- rhombohedral ordered In<sub>0.5</sub>Al<sub>0.5</sub>P<sub>0.5</sub>As<sub>0.5</sub> [R3m], at 1 GPa: PBEsol computed minimum direct band gap 1.233 eV
- β-TaNO, -2% biaxial strain in the (001) plane: r2SCAN computed minimum direct band gap 2.520 eV; vs experiment: unstrained TaNO (P21/c): smallest direct gap 2.67 eV (powder, optical)
- Li4BaSb2 [R-3m]: HSE06 computed minimum direct band gap 1.726 eV
- monoclinic AlBN<sub>2</sub> [Pc], +0.5% uniaxial strain along [001]: HSE06 computed minimum direct band gap 4.463 eV
- TiRuAl2 [F-43m], +1.2% biaxial strain in the (001) plane: HSE06 computed minimum direct band gap 0.871 eV
- orthorhombic Na<sub>2</sub>KP [Pmmn], +0.75% biaxial strain in the (001) plane: SCAN computed minimum direct band gap 0.692 eV
- monoclinic Mg<sub>5</sub>SrTe<sub>6</sub> [C2/m]: B1WC computed minimum direct band gap 2.231 eV
- cinnabar-type CdTe [P3121]: DD-RSH-CAM computed minimum direct band gap 1.055 eV; vs experiment: CdTe (F-43m): band gap 1.44 eV (298 K)
- Ca4Bi6O13 [Amm2], at 20 GPa: r2SCAN computed minimum direct band gap 2.088 eV; vs experiment: Ca4Bi6O13 (Amm2) at ambient pressure: band gap 2.82 eV (powder, diffuse reflectance)
- tetragonal Ga<sub>2</sub>Te<sub>5</sub> [I4/m], +2.4% shear strain between [001] and [110]: HSE06 computed minimum direct band gap 1.701 eV; vs experiment: Ga2Te5 (I4/m): smallest direct gap 1.36 eV (film, optical absorption corrected for scattering)
- cubic SnRhTa [F-43m]: r2SCAN computed minimum direct band gap 1.672 eV
- rock-salt BaO [Fm-3m], +1.5% shear strain between [001] and [110]: HSE06 computed minimum direct band gap 3.326 eV, total energy per atom referenced to zero strain 0.406 meV per atom, shearing stress 0.554 GPa; vs experiment: unstrained BaO (NaCl type, Fm-3m): smallest direct gap 3.98 eV (single crystal, 2 K, direct gap at X point)
- InAl4P4As [R3m], -2% uniaxial strain along [1-100]: DD-RSH-CAM+SOC computed minimum direct band gap 2.785 eV
- triclinic PCl<sub>2</sub>Br [P1], on the lattice of AsCl2Br: GW (G0W0 from r²SCAN) computed minimum direct band gap 4.542 eV
- orthorhombic BaIBr [Pnma]: PBEsol computed minimum direct band gap 3.302 eV; vs experiment: optical gap 5.35 eV (exciton peak in VUV luminescence excitation spectrum)
- monoclinic ordered GeS<sub>0.5</sub>Te<sub>0.5</sub> [Cm]: HSE06 computed minimum direct band gap 1.093 eV
- monoclinic ordered In<sub>0.25</sub>Al<sub>0.75</sub>P<sub>0.5</sub>Sb<sub>0.5</sub> [Cm]: RS-DDH computed minimum direct band gap 1.655 eV
- orthorhombic Hg<sub>3</sub>S<sub>2</sub>Se [Imm2], on the lattice of Cd3S2Se: HSE06 computed minimum direct band gap 0.167 eV
- tetragonal ordered Mg<sub>0.4</sub>Zn<sub>0.6</sub>O [I-4m2]: LDA computed minimum direct band gap 1.563 eV; vs experiment: Mg0.4Zn0.6O (alloy, wurtzite, P63mc): optical gap 4.35 eV (film, 298 K, direct-gap plot, excitonic edge, barrier layer, optical transmittance)
- rhombohedral MgTe [R-3m], +1% biaxial strain in the (0001) plane: v2-sregTM computed minimum direct band gap 2.454 eV; vs experiment: unstrained MgTe (F-43m): band gap 3.67 eV (2 K)
- CaC2-III [C2/m]: HSEsol computed minimum direct band gap 4.049 eV
- monoclinic Cd<sub>2</sub>SrCs<sub>2</sub>S<sub>4</sub> [C2/m], on the lattice of Cs2SrZn2S4: PBEsol0 computed minimum direct band gap 3.639 eV
- K2TlInCl8 [I-4]: HSE06 computed minimum direct band gap 3.975 eV
- zincblende ZnO, +1.6% biaxial strain in the (110) plane, other dimensions held: HSE06 computed minimum direct band gap 2.119 eV; vs experiment: unstrained ZnO (zinc blende, F-43m): band gap 3.27 eV
- Tl4AgBr3I2 [C2/m], on the lattice of Tl4InBr3I2: HSE06 computed minimum direct band gap 3.371 eV
- orthorhombic Bi<sub>4</sub>Se<sub>3</sub>O<sub>4</sub> [Amm2]: HSE06 computed minimum direct band gap 1.604 eV
- tetragonal ordered AlAs<sub>0.25</sub>Sb<sub>0.75</sub> [P-4m2]: SCAN0 computed minimum direct band gap 2.252 eV
- ScYAl2N4 [P2/m], on the lattice of ScInAl2N4: TASK computed minimum direct band gap 1.395 eV
- SnTiS2Se2 [P3m1], at 4 GPa: HSE06 computed minimum direct band gap 0.784 eV
- tetragonal Li<sub>5</sub>PS [P4/mmm]: HSE06 computed minimum direct band gap 2.860 eV
- trigonal InSbSSe<sub>2</sub> [P3m1], +1.5% shear strain between [11-20] and [1-100]: DD-RSH-CAM computed minimum direct band gap 0.840 eV
- monoclinic BiSbO<sub>4</sub> [Cm]: HSE06 computed minimum direct band gap 4.504 eV